Zn2VO(PO4)2 (I4cm): theory against experiment

### Volume
| source | value | notes |
|---|---|---|
| r2SCAN+U+rVV10 | 12.67 Å³/atom | calculated |
| r2SCAN+U | 12.86 Å³/atom | calculated |
| PBE+U | 13.47 Å³/atom | calculated |
| measured | 12.85 Å³/atom | 293 K, diffraction |

### Lattice constant c
| source | value | notes |
|---|---|---|
| PBE+U | 9.212 Å | calculated |
| measured | 9.039 Å | 293 K, diffraction |

### Lattice constant a
| source | value | notes |
|---|---|---|
| PBE+U | 9.049 Å | calculated |
| measured | 8.923 Å | powder X-ray diffraction |
| measured | 8.922 Å | tetragonal, powder XRD |